DFT results

formula, space group, case, functional, result, experimental value
orthorhombic magnesium germanium nitride, -, -, rev-vdW-DF2, computed smallest direct gap 2.849 eV, "MgGeN2 (Pna21): band gap 4.28 eV (film, optical transmittance)"
orthorhombic CaCdCu4O6, No. 25, -, PBEsol, density of states within about 0.4 eV of the Fermi level 0.287 states/eV per atom; shear modulus (Hill average) 27.80 GPa; Young's modulus (Hill average) 74.43 GPa; Poisson's ratio (Hill average) 0.339; longitudinal speed of sound in a polycrystal 4.413 km/s; transverse speed of sound in a polycrystal 2.181 km/s, -
CsCl-type nickel monoaluminide, -, uniaxial [110] strain of +1%, r²SCAN, density 6.032 g/cm³; mean distance to the nearest neighbour 2.476 Å; shortest distance from Al to its first shell of neighbours 2.476 Å; longest distance from Al to its first shell of neighbours 2.492 Å; mean transverse strain -0.237 %, "unstrained NiAl (B2, Pm-3m): density 5.9 g/cm³"
cubic YPd7, No. 225, -, PBEsol, Poisson's ratio (Hill average) 0.356; longitudinal speed of sound in a polycrystal 4.681 km/s; transverse speed of sound in a polycrystal 2.213 km/s; elastic Debye temperature 296.9 K, -